Calculated properties

At the DFT-LDA level, Cs5CuSb2 (R-3m) shows a volume of 39.8 Å³ per atom.
At the PET-OMat-S+D3(BJ) (machine-learned potential) level, ZrVI6 (P-31m, No. 162) (P = 4 GPa) (remark: not the ground state) shows a volume of 30.0 Å³ per atom.
According to r²SCAN, Al2In2PAsSb2 (Cm) (-1% uniaxial strain along [100]) has a volume of 27.9 Å³ per atom.
According to PET-OMAD-S (machine-learned potential), zinc silicate (I-42d, No. 122) (P = 6 GPa) has a volume of 10.9 Å³ per atom. In experiments on Zn2SiO4 (R-3) at ambient pressure, the volume is 12.46 Å³/atom (diffraction).
At the r²SCAN level, Zr2Ti3VO2 (Imm2, No. 44) shows a volume of 14.4 Å³ per atom.
At the vdW-DF-cx level, Hf3Si (I4/mmm, No. 139) shows a volume of 19.2 Å³ per atom.
At the PET-OMat-S (machine-learned potential) level, V2Mn (I4/mmm) (-1% biaxial strain in the (110) plane) shows a volume of 12.2 Å³ per atom.
According to HSE, Sr2ZnCd3Al2Si2 (C2, No. 5) has a volume of 22.5 Å³ per atom.